DFT results

r²SCAN run on Ta10Al6B (space group P-31m) finished: cell volume per atom = 16.3 Å³ per atom
HSE run on calcium aluminum oxide Ca3Al2O6 (space group R-3, No. 148) finished: cell volume per atom = 13.7 Å³ per atom [measured: Ca3Al2O6 (Pm-3m): volume = 13.43 Å³/atom (diffraction)]